Simulation summary

HSE06 predicts that Au2AgNiIn2 (C2) has a DOS near EF (about ±0.2 eV) of 0.315 states/eV per atom. PBEsol predicts that Sn3SiGe4 (Cm) (under uniaxial strain of -3% in the [001] direction) has a DOS near EF (about ±0.2 eV) of 0.124 states/eV per atom, a strain energy of 5.571 meV/atom and an axial stress under uniaxial loading (tensile positive) of -2.095 GPa. SOGGA gives Ga2Ni4TiY (P-6m2) (with the lattice vectors of YScNi4Ga2) a DOS near EF (about ±0.2 eV) of 0.759 states/eV per atom. SCAN predicts that RuMoNbZr (F-43m) has a DOS near EF (about ±0.2 eV) of 0.783 states/eV per atom and a ⟨vF⟩ of 4.363 10⁵ m/s. mBEEF gives NiMo3Ta2 (R-3m) (with the lattice vectors of Ta2V3Ni) a DOS near EF (about ±0.2 eV) of 1.036 states/eV per atom. LDA gives LaCa2C2 (R-3m) (with the lattice vectors of Ca2LaN2) a DOS near EF (about ±0.2 eV) of 1.302 states/eV per atom. optB86b-vdW gives Mg2BC2 (I4/mmm) a DOS near EF (about ±0.2 eV) of 0.195 states/eV per atom. MS2 predicts that AlCr2Mo (Fm-3m) (remark: doubtful) has a DOS near EF (about ±0.2 eV) of 0.165 states/eV per atom, a ⟨vF⟩ of 2.834 10⁵ m/s, a degree of spin polarisation around EF of -90.62 % and a max. atomic spin moment ms of 1.853 μB. HSE06 predicts that Zr2HfO (Cmmm) (with the lattice vectors of HfTi2O) has a DOS near EF (about ±0.2 eV) of 0.294 states/eV per atom and a ⟨vF⟩ of 5.825 10⁵ m/s. optB88-vdW gives ZnAg3 (Pmmm) a DOS near EF (about ±0.2 eV) of 0.277 states/eV per atom and a ⟨vF⟩ of 10.95 10⁵ m/s. When unstrained MnPt3 (Pm-3m) is measured, the ordered moment is 3.6 μB (for Mn, 77 K, neutron diffraction with magnetization). HSE06 gives L12 MnPt3 (Pm-3m) (-1% biaxial strain in the (111) plane) a DOS near EF (about ±0.2 eV) of 0.449 states/eV per atom, a degree of spin polarisation around EF of 18.60 % and a max. atomic spin moment ms of 4.248 μB. r2SCAN+SOC gives PtPd (Pmmn) a DOS near EF (about ±0.2 eV) of 1.685 states/eV per atom and a ⟨vF⟩ of 2.526 10⁵ m/s. HSE06 predicts that AlCuTa (P-62m) (with the lattice vectors of TaIrAl) has a DOS near EF (about ±0.2 eV) of 0.560 states/eV per atom. r²SCAN predicts that Ir2Ti3Ge3 (P-62m) has a DOS near EF (about ±0.2 eV) of 0.684 states/eV per atom. r²SCAN gives AgPt3 (P4/mmm) a DOS near EF (about ±0.2 eV) of 1.338 states/eV per atom, a ⟨vF⟩ of 3.161 10⁵ m/s, a polarization-averaged intraband plasma energy of 6.368 eV, a Drude ħω_p (ab-plane component) of 7.075 eV, a Drude ħω_p (c-axis component) of 4.642 eV and a directionally averaged resistivity–mean free path product of 6.432 10⁻¹⁶ Ω m². LDA gives Ir3Au (R-3m) a DOS near EF (about ±0.2 eV) of 0.875 states/eV per atom and a ⟨vF⟩ of 5.452 10⁵ m/s.